First-principles data

With DFT-PBE, we obtain for MgTi2B2O2 [R-3m] a ΔHf of -1.91 eV atom⁻¹. With r2SCANh, we obtain for delafossite CuScO2 [R-3m] a cell volume per atom of 12.7 Å³/atom. In the lab, it shows a volume of 12.75 Å³/atom (diffraction). With r2SCAN+rVV10, we obtain for Gd3BrCl5 [P-3m1] a cell volume per atom of 26.5 Å³/atom. With r2SCAN+rVV10, we obtain for SbSBr [Pnma] a density of 4.83 g/cm^3, a decomposition energy ΔEd (compound minus competing phases) of -46 meV per atom and an E_coh per atom of 2.97 eV atom⁻¹. When SbSBr (Pnma) is measured, the density is 4.94 g/cm³ (298 K, X-ray). With DFT-PBE, we obtain for Ca2Sc3Ge2Si3 [Cmcm] a cell volume per atom of 20.6 Å³/atom. With r2SCAN+rVV10, we obtain for AgBiSe2 [P3m1] a cell volume per atom of 27.2 Å³/atom. In experiments on AgBiSe2 (R-3m), the volume is 24.77 Å³/atom (diffraction). With DFT-HSE06, we obtain for Ac2SeS2 [P-3m1] a calculated minimum direct energy gap of 3.64 eV. With DFT-r2SCAN, we obtain for CaAuF7 [P-1] a ΔHf of -2.11 eV atom⁻¹. With DFT-r2SCAN, we obtain for Ta2O5 [Pmmn] a cell volume per atom of 13.8 Å³/atom. Experimentally, Ta2O5 (Pmmm) has a volume of 12.73 Å³/atom (diffraction). Calculations on BaCdO2 [P63/mmc] with TASK yield a calculated TASK band gap indirectness (E_dir − Eg) of 0.48 eV. With DFT-r2SCAN, we obtain for ScFe6Al6 [Immm] a density of 5.04 g/cm^3 and an E_coh per atom of 4.46 eV atom⁻¹. With PBEsol+DMFT at 600 K, paramagnetic, we obtain for MnNbBr6 [C2] (double counting: following, kelvin: 600) a calculated energy gap of the paramagnetic state from dynamical mean-field theory of 0.0 eV, a max. long-lived local moment mz (DMFT, PM phase) of 4.8 μB and a maximum root-mean-square z component of the instantaneous local moment in DMFT of 4.84 μB. Calculations on Tl2CdHfSe4 [I-42m] with DFT-PBEsol yield a ΔHf of -0.70 eV atom⁻¹. Calculations on CsInSe2 [C2/c] with DFT-PBE yield a density of 4.12 g/cm^3, a decomposition energy ΔEd (compound minus competing phases) of 28 meV per atom and an E_coh per atom of 3.00 eV atom⁻¹. Calculations on FeSbOF5 [Imma] with r2SCAN+U yield a calculated minimum direct energy gap of 1.55 eV. Calculations on Cs4AuI3 [Pm-3m] with DFT-PBE yield a density of 3.91 g/cm^3, a decomposition energy ΔEd (compound minus competing phases) of 8 meV per atom and an E_coh per atom of 2.48 eV atom⁻¹. With DFT-r2SCAN, we obtain for Bi3CoRu3O13 [Cm] a cell volume per atom of 12.8 Å³/atom. Calculations on Ag2O3 [Fdd2] with DFT-PBE yield a G of 33 GPa and a Young's modulus of elasticity of 87 GPa. Calculations on Sr2CuO3 [Pmmm] with DFT-r2SCAN yield a magnetic moment of 0.00 μB/atom. With DFT-r2SCAN, we obtain for Mn3Fe5As4 [Pm] a cell volume per atom of 14.6 Å³/atom. With DFT-r2SCAN, we obtain for Cs3PO4 [P21/m] a calculated band gap of 4.35 eV. With DFT-r2SCAN, we obtain for Na4AgHgF8 [I4/mmm] a cell volume per atom of 13.9 Å³/atom. With DFT-r2SCAN, we obtain for behierite (TaBO4) a wavenumber of the strongest IR band of 829 cm⁻¹, a band strength A of the most intense infrared absorption of 3196 km/mol per formula unit, a volume-normalized sum of all IR mode intensities of 150.48 km/mol per Å³ and a frequency of the highest optical mode at q = 0 neglecting LO–TO splitting of 1003 cm⁻¹. With DFT-r2SCAN, we obtain for Sr2HgCd [P4/mmm] a magnetic moment of 0.00 μB/atom. With r2SCANh, we obtain for Na4FeO4 [C2/c] a magnetic moment of 0.44 μB/atom. With DFT-r2SCAN, we obtain for Fe2NiPt [P4/mmm] a self-consistent r2SCAN anisotropy field of 8.4 T, a self-consistent magnetic hardness factor κ at the r2SCAN level of 1.61, a (BH)max upper limit (r2SCAN, self-consistent) of 522 kJ/m³ and a magnetic polarization (J = μ_0M) from r2SCAN of 1.62 T. With PBEsol+DMFT at 600 K with a fixed double counting, we obtain for GdFe4Ga2Al6 [Immm] (double counting: fixed, kelvin: 600) a magnetic-ion share of the DMFT DOS at the gap edge where that share is smaller (0 if gapless or if a wide band sets the gap) of 0.0 %. With PET-OMATPES, in a cluster expansion on structures that the potential relaxed and DFT didn't, we obtain for Gd3Pd6Si4 [Cmmm] (pair: Pd Si) an order–disorder temperature TOD from a cluster expansion (CE) of ML-potential energies of 3833 K, an antisite concentration at 1000 K from a cluster expansion fitted to a machine-learned potential of 2.5 % and a cluster-expansion ordering energy based on a machine-learned interatomic potential of 186 meV per atom. With DFT-HSE06, we obtain for Mn3Fe2Se6 [Pmm2] a calculated minimum direct energy gap of 2.00 eV. With Slack's formula on r2SCAN's elastic constants, we obtain for CaBe2N2 [I4/mmm] a κL (Slack, 300 K) of 23.9 W/mK. With DFT-HSE06, we obtain for Pb3SnTe4 [P4/mmm] a calculated band gap of 0.71 eV. Calculations on ε-FeO(OH) with r2SCAN+U yield a compression modulus of 145 GPa. Experimentally, it has a bulk modulus of 135 GPa (synchrotron X-ray diffraction).